First-principles data

Within mBEEF, NiPdHf in I4mm, #107 is found to have a density of states within about 0.2 eV of the Fermi energy of 0.679 states/eV per atom and a mean carrier speed at the Fermi energy of 3.674 10⁵ m/s. Within DFT (PBEsol), W$_{\mathrm{Si}}$ in orthorhombic SiSe$_2$ in Ibam, #72 (substitution level 1/16) (remark: doubtful: it includes the strain energy of another functional's geometry) is found to have a substitution energy of 2.40 eV. A (010) slab of orthorhombic perovskite InBiO$_3$ in Pna2$_1$, #33 (8.4 Å thin film) was studied in r2SCAN meta-GGA, where its surface formation energy equals 0.93 J m⁻². Within HSE12s, a (100) slab of Cu$_2$CsCl$_2$I in P2$_1$/m, #11 (21.2 Å thin film) is found to have an electron affinity (EA) of 1.95 eV. Zr$_{\mathrm{Hf}}$ in ZnPt$_9$Hf$_2$ in P4/mmm, #123 (substitution level 1/8) was studied in SCAN+rVV10 (remark: doubtful: it includes the strain energy of another functional's geometry), where its substitution energy equals 0.18 eV. The (001) surface of BaAg2GeS4 in I222 (15.9 Å film) was studied in HLE17, where its ionisation energy equals 6.45 eV. Bi$_7$SbS$_{12}$ in Pm, #6 was studied in HSE06+D3, where its volume equals 25.0 Å3/atom. P$_{\mathrm{O}}$ (3-fold site) in SnZn$_2$O$_4$ in Cmmm, #65 (substitution level 1/16) was studied in DFT (PBEsol), where its substitution energy equals 4.14 eV. A (010) slab of Co$_2$MoTi$_3$Si$_3$ in Amm2, #38 (5.4 Å thin film) was studied in r2SCAN meta-GGA, where its E$_{vac}$ − E$_F$ equals 3.88 eV. Hf$_{\mathrm{Y}}$ (site 3 of 3) in ScY$_5$N$_6$ in C2/m, #12 (substitution level 1/15) was studied in r2SCAN meta-GGA, where its a-axis lattice constant equals 5.889 Å, its b lattice parameter equals 10.20 Å, its c equals 5.892 Å, its average bond length at the dopant site (6 nearest neighbors) equals 2.291 Å and its change in average atomic volume equals -1.686 %. Within DFT-LDA, tetrataenite (NiFe) is found to have a density of states within about 0.2 eV of the Fermi energy of 0.659 states/eV per atom, a mean carrier speed at the Fermi energy of 4.377 10⁵ m/s, a degree of spin polarisation around E$_F$ of -31.71 % and a largest atomic spin magnetic moment of 2.522 μ_B. When NiFe (alloy, Fm-3m) is measured, the ordered moment is 2.6 μB (for Fe, neutron diffuse scattering). Within HISS, the (001) surface of Pt5Ni7 in C2/m (5.5 Å film) is found to have a calculated energy band gap of 0.00 eV. A (11$\bar{2}$0) slab of Ga$_4$CuNi$_2$Y in R$\bar{3}$m, #166 (10.1 Å thin film) was studied in HSEsol, where its calculated energy band gap equals 0.00 eV. Si4C3Sn in R3m was studied in DFT (PBEsol), where its bulk modulus B equals 143 GPa. A (110) slab of SnPd$_2$Dy in Fm$\bar{3}$m, #225 (7.1 Å thin film) was studied in DFT (PBEsol) (remark: doubtful), where its degree of spin polarisation around E$_F$ equals -80.70 %. The (11-20) surface of Li3CuCl4 in R3m (3.8 Å film) was studied in HSE06 hybrid DFT, where its electron affinity (EA) equals 2.04 eV.